Within PBEsol, the (11-20) surface plane of TiNbInC [P-6m2] (slab thickness = 7.9 Å) (remark: doubtful: it includes the strain energy of another functional's geometry) is found to have a surface energy of 2.4 J/m^2. The (110) surface of B2 ScAg [Pm-3m] (9.7 Å film) was studied in PBEsol, where its vacuum work function equals 3.7 eV. A 2D form of NbOBrI [C2] (2 monolayers) was studied in HSE06, where its computed smallest direct gap equals 1.826 eV. A 2D form of ordered MoS1.5Se0.5 [Cm] (2 monolayers) was studied in rev-vdW-DF2 (remark: doubtful), where its conduction band minimum below the vacuum level equals 4.9 eV. Within r2SCAN+rVV10, the (10-10) surface plane of Pb2SnSeTe2 [P-3m1] (slab thickness = 7.8 Å) is found to have an IP of 5.0 eV. Within PBE, a substitutional silicon impurity at the phosphorus site in Cs2TiPS [P2/m] (1 out of 5) is found to have a density of states within about 0.4 eV of the Fermi energy of 0.610 states/eV per atom, a spin polarisation in the vicinity of the Fermi level of 41.51 %, a net μ_spin per cell of 6.036 Bohr magnetons and a largest single-site spin moment (m_max) of 0.976 Bohr magnetons. Within rev-vdW-DF2, orthorhombic GeS is found to have a lattice parameter a of 10.58 Å, a b-axis lattice constant of 3.687 Å, a lattice constant c of 4.286 Å, a ρ of 4.158 g/cm^3, a mean nearest-neighbor separation of 2.462 Å and an average interlayer spacing of 5.291 Å. Measurements on GeS (Pnma) find a = 10.481, b = 3.646, c = 4.299 Å (diffraction, on the paper's own axes) and a density of 4.24 g/cm³ (single crystal, 298 K). Within LDA, diamond-cubic Ge [Fd-3m] is found to have a longitudinal wave velocity of the polycrystalline aggregate of 5.138 km s⁻¹, a S-wave velocity of the polycrystalline material of 3.153 km s⁻¹ and an elastic-constant Debye temperature TD of 370.6 K. In experiments on it, the longitudinal speed of sound is 5.41 km/s, the transverse speed of sound is 3.1 km/s (293 K) and the Debye temperature is 370 K (diamond, 0 K). Within PBEsol, B20 AlPt (remark: doubtful) is found to have a density of states within about 0.2 eV of the Fermi energy of 0.166 states/eV per atom. Within SevenNet-0 (machine-learned potential), Cd2SiGeAs4 [I-4] is found to have a S-wave velocity of the polycrystalline material of 1.721 km s⁻¹ and an elastic-constant Debye temperature TD of 195.8 K. Within PBE, RuNiGe2 [P21] is found to have an E_form of -0.3 eV per atom. Within PBE, ScInN2 [P4/mmm] is found to have a lattice parameter a of 3.249 Å, a lattice constant c of 4.654 Å, a ρ of 6.349 g/cm^3, a mean nearest-neighbor separation of 2.297 Å and an average distance from In to its 6 nearest neighbors of 2.307 Å. Within PBEsol, a thin (110)-oriented layer of CoSi2 (thickness ≈ 9 Å, Ti substituted for the outermost Si) is found to have a mean nearest-neighbor separation of 2.288 Å, a vertical height h between the lowest and highest atoms of 7.879 Å and a minimum distance d_min from a substitution site to any atom in the rest of the slab of 2.300 Å. The (001) surface plane of cubic RuTe2 (slab thickness = 12.9 Å) was studied in PBEsol (remark: doubtful: it includes the strain energy of another functional's geometry), where its surface energy equals 1.0 J/m^2. Within PBE, a neutral Ta vacancy in ZrTaC2 [P4/mmm] (32-atom cell) is found to have a density of states within about 0.4 eV of the Fermi energy of 0.235 states/eV per atom. Within PET-OMat-S (machine-learned potential), ZrGe [Fm-3m] is found to have an atomic volume of 21 Å3/atom. The (010) surface plane of Fe2Co [Fmmm] (slab thickness = 4.0 Å) was studied in AM05, where its density of states within about 0.2 eV of the Fermi energy equals 0.857 states/eV per atom, its spin polarisation in the vicinity of the Fermi level equals -52.29 % and its largest single-site spin moment (m_max) equals 2.689 Bohr magnetons. SnGeSi2O8 [P3] was studied in PBEsol, where its E_form equals -2.2 eV per atom. Within PET-OMat-S (machine-learned potential), the (101) surface of L10 NiFe [P4/mmm] (8.2 Å film) is found to have a surface energy of 2.1 J/m^2. Within revPBE, the (111) surface plane of L12 LaSn3 (slab thickness = 13.7 Å) is found to have a computed band gap of 0.0 eV. As measured, bulk LaSn3 (Pm-3m) has a band gap of 0 eV (a metal, no gap). Au2InSnBi2 [R3m] was studied in SevenNet-0 (machine-learned potential), where its elastic constant C44 equals 9.16 GPa, its Hill-averaged Poisson ratio equals 0.429, its longitudinal wave velocity of the polycrystalline aggregate equals 2.567 km s⁻¹, its S-wave velocity of the polycrystalline material equals 0.903 km s⁻¹ and its elastic-constant Debye temperature TD equals 100.6 K. Within revPBE, the (11-20) surface plane of B2NP [R3m] (slab thickness = 5.8 Å) is found to have an IP of 5.4 eV. The (110) surface plane of CsRbPt3S4 [Fmm2] (slab thickness = 5.5 Å) was studied in HSE06@PBE (remark: doubtful: the step to a band edge, which was taken from another method's bands, may not hold here), where its IP equals 4.2 eV. Within PBEsol, InAl2P3 [Cm] is found to have a lattice parameter a of 14.68 Å, a b-axis lattice constant of 3.952 Å and a lattice constant c of 9.436 Å. The (100) surface of TiWO4 [P-421m] (9.6 Å film) was studied in LDA, where its vacuum work function equals 5.2 eV. Within r²SCAN, a neutral Mo vacancy in MoN [P3m1] (36-atom cell, Mo-rich) (remark: doubtful: it includes the strain energy of another functional's geometry) is found to have a formation energy of -1.3 eV. Within TPSS, the (100) surface plane of In2Te5 [I4/m] (slab thickness = 12.0 Å) is found to have a conduction band minimum below the vacuum level of 4.3 eV. Within AM05, GaInAsSb [P3m1] (remark: doubtful: it includes the strain energy of another functional's geometry) is found to have an E_form of -0.2 eV per atom. Within PBE, rock salt TiC [Fm-3m] is found to have an atomic volume of 10 Å3/atom. Experiment gives it a volume of 10.13 Å³/atom (diffraction). HfZrTi2O8 [P2] was studied in TPSS, where its computed band gap equals 2.9 eV. Within HSE06@PBE, AlBN2 [P-4m2] is found to have a computed largest spacing between adjacent energy levels near the Fermi level of 4.444 eV and a computed energy of the lowest unoccupied state relative to the highest occupied state of 4.444 eV. Within rev-vdW-DF2, the (11-20) surface plane of HfTaCN [R3m] (slab thickness = 4.7 Å) is found to have a density of states within about 0.2 eV of the Fermi energy of 0.521 states/eV per atom.